- GaB3N4 (space group Imm2), at 8 GPa: PET-OMAD-S+D3(BJ) (machine-learned potential) volume 8.9 A^3/atom
- magnesium metagermanate ilmenite, under uniaxial strain of -1.5% in the [11̄00] direction: rigid-ion Morse (force field) volume 9.9 A^3/atom [lab value: unstrained MgGeO3 (R-3): volume 9.67 Å³/atom (diffraction)]
- Zr₂MnFeIr₂Al₂ (space group P4̄m2): r²SCAN+rVV10 (remark: doubtful) volume 15.5 A^3/atom
- PbSiC2 (space group Pmm2): r²SCAN+rVV10 volume 15.7 A^3/atom
- CsPH (space group P1): BEEF-vdW volume 34.5 A^3/atom
- C5H3BrN2O2 (space group P1), at 4 GPa: r²SCAN+D3(BJ)-ATM volume 10.0 A^3/atom
- Mn4Ni5 (space group I4/mmm), +3% biaxial strain in the (001) plane: DFT (PBEsol) (remark: not the ground state) volume 11.4 A^3/atom
- NbVMo₄ (space group P2₁/m), (001) plane strained biaxially by +2.4%: DFT (PBEsol) volume 15.6 A^3/atom
- Te (space group P3121): PBEsol+D3 (remark: doubtful: it relaxed to a cell whose proportions differ from the given one's by over 8%) volume 31.2 A^3/atom [lab value: volume 33.94 Å³/atom (diffraction)]
- BaSrAgBi (space group F-43m): DFT (PBEsol) volume 33.3 A^3/atom
- PdNiSn (space group P4/nmm): MACE-MPA-0 (machine-learned potential) volume 16.3 A^3/atom
- MgGa6Al (space group P4/mmm), at 10 GPa: PET-OMat-S (machine-learned potential) volume 16.0 A^3/atom